Formula; System; expt.; Method; Remark; Result
Zr3HfSe8; Cl substituting for Se (site 2 of 6) in a sheet, 1 in 24; -; r2SCAN; doubtful; substitution energy 0.0 eV
rock-salt sodium iodide; -; volume 33.90 Å³/atom (diffraction); PBE; -; volume per atom 35 Å3/atom